The (1 2 1) surface plane of La4Sb3S in P2/c was studied in DFT-r2SCAN, where its work function equals 3.24 eV.
Experimentally, Y2C (R-3m) has a work function of 2.9 eV (polycrystal, photoelectron spectroscopy). Within r2SCAN+rVV10, the (10-17) surface plane of Y2C electride is found to have a work function of 2.94 eV.
Within DFT-PBEsol, the (10-13) surface of TiPtAl in P63/mmc is found to have a work function of 4.26 eV.
The (3 1 0) surface plane of AlHf2Si2 in P4/mbm was studied in DFT-r2SCAN, where its work function equals 3.91 eV.